DFT results

Formula  Space group  Case  Functional  Result  experimental value
Zr$_{3}$Ni$_{3}$Sb$_{4}$  I$\bar{4}$3d, No. 220  -  DFT-r2SCAN  calculated least direct gap 0.76 eV  -
Ac$_{2}$PtO$_{2}$  I4/mmm, No. 139  -  a calculation of effective masses (r2SCAN on HSE06's structure, without spin-orbit coupling)  hole mass in the lightest direction 0.64 mₑ; holes' distance to the next band at their edge 0.12 eV; electrons' least distance to the next band, among the states near their edge 1.84 eV; holes' least distance to the next band, among the states near their edge 0.08 eV; mean mass of the heavier carrier in r2SCAN 0.95 mₑ  -
Pr$_{2}$CuIn  Fm$\bar{3}$m, No. 225  -  DFT-r2SCAN  density 7.02 g/cm³; states at Fermi level 0.905 per eV per atom  -
PdPt$_{2}$In$_{2}$Sn  Cmmm, No. 65  -  r2SCAN+rVV10  net moment 0.00 μB per atom  -
Cs2TeS2  Cmc21  -  DFT-r2SCAN  electronic permittivity 4.73  -
Rb2IrAs2  Amm2  -  DFT-r2SCAN  volume 30.0 Å³ per atom  -
Mg$_{2}$PdAl  P6$_{3}$/mmc, No. 194  wavelength: 532, thickness: 10  PBEsol, from the optical spectrum  plasma energy of the free electrons 6.04 eV  -
MgNb2O4  Imm2  temperature: 300  Boltzmann equation in PET-MAD, on a structure that the potential relaxed and DFT didn't  share of the lattice thermal conductivity that is tunnelling between modes at 300 K by the Boltzmann equation in a learned potential 2 %; share of the heat-carrying phonons' scattering that is by four-phonon collisions at 300 K by the Boltzmann equation in a learned potential 4 %; free path beyond which half of the heat is carried at 300 K by the Boltzmann equation in a learned potential 35.4 nm  -
K6Ba3P4  R3m  -  DFT-PBEsol  volume 31.9 Å³ per atom  -
B$_{2}$O$_{3}$  C2, No. 5  -  HSE06, on the structure from r2SCAN+rVV10  electronic permittivity in HSE06 2.19  -
Ca$_{2}$ZnTe  Fm$\bar{3}$m, No. 225  -  r2SCAN+rVV10  density 4.23 g/cm³; energy above competing phases 420 meV/atom; cohesive energy 2.81 eV/atom; states at Fermi level 0.81 per eV per atom  -
RhCdSb  F-43m  -  isotropic Eliashberg theory in PBEsol  superconducting temperature by isotropic Eliashberg theory 2.4 K  -
Sb$_{2}$SiO$_{5}$  Cmc2$_{1}$, No. 36  -  DFT-r2SCAN  hole mass in the heaviest direction 10.14 mₑ; holes' distance to the next band at their edge 0.30 eV; electrons' least distance to the next band, among the states near their edge 0.28 eV; holes' least distance to the next band, among the states near their edge 0.13 eV  -
BaPtCl5  P-4m2  -  DFT-HSE06  calculated band gap 0.34 eV  -
NaDyTi$_{2}$O$_{6}$  R3, No. 146  -  DFT-PBEsol  energy of formation -3.10 eV per atom  -
YOF  P$\bar{3}$m1, No. 164  -  DFT-HSE06  calculated band gap 6.57 eV  YOF (R-3m): band gap = 7.2 eV (powder)
SrNi$_{2}$Ge$_{2}$  I4/mmm, No. 139  -  DFT-r2SCAN  volume 17.8 Å³ per atom  -
Be10P2Se7  I-4m2  -  r2SCAN+rVV10  volume 16.0 Å³ per atom  -
K2Ge2O3  R-3m  -  r2SCAN+rVV10  density 3.58 g/cm³; energy above competing phases 60 meV/atom; cohesive energy 4.28 eV/atom  -
InZrCl$_{4}$F  Pmmn, No. 59  -  DFT-HSE06  calculated least direct gap 3.38 eV  -
Ag$_{2}$InS$_{2}$I  I$\bar{4}$m2, No. 119  -  a symmetry test for polarity (on r2SCAN+rVV10's structure)  ideal switching field 0.0 MV/cm  -
Lu$_{7}$Pd$_{2}$Te$_{2}$  Imm2, No. 44  -  r2SCAN+rVV10  net moment 0.00 μB per atom  -
Pt$_{3}$Bi$_{2}$Te$_{2}$  R$\bar{3}$m, No. 166  element: Pt  DFT-r2SCAN  mean screening shift of Pt 4f7/2 0.65 eV  -
elpasolite K$_{2}$LiScF$_{6}$  Fm$\bar{3}$m, No. 225  -  DFT-r2SCAN  volume 13.4 Å³ per atom  -
LiBH$_{4}$  F$\bar{4}$3m, No. 216  -  rev-vdW-DF2  energy of formation -0.28 eV per atom  LiBH4 (Pnma): formation enthalpy = -45.6 kcal/mol (298 K)
Rb$_{2}$TlSbBr$_{6}$  Fm$\bar{3}$m, No. 225  -  DFT-HSE06  net moment 0.00 μB per atom  -
Li2CaTeI2  I4/mmm  -  r2SCAN+rVV10 with independent particles and HSE06's gap  electronic permittivity by independent particles 4.55; Abbe number 15.7; spread of the onset of absorption between polarisations 1.77 eV; limiting solar efficiency of a film 500 nm thick 3.0 %; absorption coefficient at 589 nm 0.00 per μm  -
Cs$_{2}$LiVS$_{4}$  Fddd, No. 70  -  DFT-r2SCAN  electronic permittivity by r2SCAN 3.68  -
NbSBr  R3m, No. 160  -  r2SCAN+D4  holes' least distance to the next band, among the states near their edge 2.73 eV; hole mass in the lightest direction 0.79 mₑ; hole mass in the heaviest direction 1.30 mₑ; holes' distance to the next band at their edge 2.81 eV; distance from the electrons' edge to the other spin's 0.00 eV; distance from the holes' edge to the other spin's 0.00 eV  -
double perovskite Ca$_{2}$AlTaO$_{6}$  -  -  DD-r2SCANH with spin-orbit coupling  calculated band gap 6.91 eV  -
K$_{2}$Be$_{3}$As$_{3}$  P$\bar{6}$2m, No. 189  -  r2SCAN+rVV10  volume 24.9 Å³ per atom  -
ZnSnTe$_{5}$  I$\bar{4}$, No. 82  gap: own, wavelength: 589, thickness: 500  r2SCAN+rVV10 with independent particles and r2SCAN+rVV10's gap, at 589 nm  refractive index at 589 nm 4.98; birefringence at 589 nm 1.281  -